DFT results

DFT-PBEsol run on tetragonal ZrS (space group P4/nmm) finished: a = 3.579 angstrom, length of lattice vector c = 5.397 angstrom, ρ = 5.922 g/cm³, average nearest-neighbour interatomic distance = 2.591 angstrom; vs observed: a = 3.55, c = 6.31 Å (tetragonal)
PET-OMat-S (machine-learned potential) run on ZrWIr6 (space group P-6m2) finished: K0 = 299 GPa
HISS run on cubic TiMnCoSn (space group F-43m), +1.5% isotropic strain within the (001) plane finished: calculated E_gap = 1.1 eV
DFT-HSE06 run on rhombohedral ordered Sc0.5Al0.5N (space group R-3m), +3% isotropic strain within the (0001) plane finished: calculated E_gap = 1.6 eV
DFT-PBEsol run on orthorhombic ScZr3N4 (space group Cmmm) finished: softest optical mode frequency at q = 0 (negative if unstable) = 169.3 1/cm, λ = 0.556, electron mean free path λ (300 K) = 7.026 nm
evGW0@r²SCAN run on orthorhombic BaCaHf2O6 (space group Imm2), in the unit cell of SrCaHf2O6 finished: calculated E_gap = 6.2 eV
WC run on L12 Pt3Al, -3.6% equibiaxial strain in (001), other strain components zero finished: D(E) averaged from about 0.2 eV below to about 0.2 eV above EF = 0.593 states/eV per atom, ⟨vF⟩ = 4.094 10⁵ m/s
AM05 run on Y2SeS2 (space group C2/c) (remark: doubtful) finished: hole effective mass mh* harmonically averaged over directions = 0.746 m₀
PET-OMat-S (machine-learned potential) run on NbCoPdSi2 (space group I-4m2) finished: cell volume per atom = 14 A^3/atom
BEEF-vdW run on CuPt-type In0.5Al0.5P finished: calculated E_gap = 1.5 eV; vs observed: In0.5Al0.5P (zincblende random alloy, F-43m): smallest direct gap = 2.6 eV (film, low-temperature optical absorption)
optB88-vdW run on AgAuAs2O4 (space group Pm) (remark: doubtful) finished: hole effective mass mh* harmonically averaged over directions = 0.749 m₀
DFT-r2SCAN run on CdRh2Al (space group Fm-3m) finished: ρ = 9.705 g/cm³, average nearest-neighbour interatomic distance = 2.677 angstrom, a = 6.182 angstrom, average nearest-neighbor distance at the 8-coordinate Al site = 2.677 angstrom
DFT-r2SCAN run on tetragonal Zr5Nb3 (space group P4/mmm) finished: ρ = 7.257 g/cm³, average nearest-neighbour interatomic distance = 2.954 angstrom, a = 3.476 angstrom, length of lattice vector c = 13.92 angstrom, average nearest-neighbor distance at the 8-coordinate Zr site = 3.046 angstrom
DFT-r2SCAN run on monoclinic Rb2CdThSe4 (space group P2/m) finished: heat of formation = -1.5 eV atom⁻¹
DFT-HSE06 run on monoclinic Ga3P2Sb (space group Cm) finished: heat of formation = -0.4 eV atom⁻¹
DFT-HSE06 run on monoclinic CsNaGe2F6 (space group Pm) finished: calculated E_gap = 5.2 eV
DFT-r2SCAN run on monoclinic TaNbVN3 (space group Cm) finished: heat of formation = -1.3 eV atom⁻¹
DFT-PBEsol run on monoclinic Sc3HfZr2Ni6 (space group C2/m), -1% isotropic strain within the (001) plane finished: D(E) averaged from about 0.4 eV below to about 0.4 eV above EF = 0.879 states/eV per atom, elastic strain energy = 1.686 meV atom⁻¹, ⟨σ∥⟩ (tension positive) = -1.732 GPa
DFT-PBEsol run on trigonal NbHf5C6 (space group P-3m1) finished: cell volume per atom = 12 A^3/atom
DFT-PBEsol run on tetragonal CdTe (space group P42/mnm) finished: cell volume per atom = 36 A^3/atom; vs observed: CdTe (F-43m): volume = 34.01 Å³/atom (diffraction)
DFT (LDA) run on tetragonal Ag2CdO4 (space group I41/a) (remark: doubtful) finished: hole effective mass mh* harmonically averaged over directions = 2.790 m₀
MACE-MPA-0 (machine-learned potential) run on In3AlNP3 (space group Cm) finished: cell volume per atom = 21 A^3/atom
DFT-HSE06 run on Zn2SnSiSb2P2 (space group P1) finished: cell volume per atom = 25 A^3/atom
SevenNet-l3i5+D3(BJ) (machine-learned potential) run on cubic NbRhPb (space group F-43m) (remark: without LO-TO splitting) finished: ω_max(Γ) = 159 1/cm